First-principles data

formula; space group; method; atomic volume [A^3/atom]; measured
Li2TeO4; P21/c, monoclinic; r2SCAN+rVV10; 10.6; Li2TeO4 (P4122): volume 10.82 Å³/atom (diffraction)
Ag2ReCl6; R-3, rhombohedral; r2SCAN+rVV10; 22.5; volume 23.19 Å³/atom (293 K, diffraction)
CuMnO3F; C2/m, monoclinic; r2SCAN+U+rVV10; 9.4; -
AgCd2AlO4; Pmn21, orthorhombic; B3LYP; 15.0; -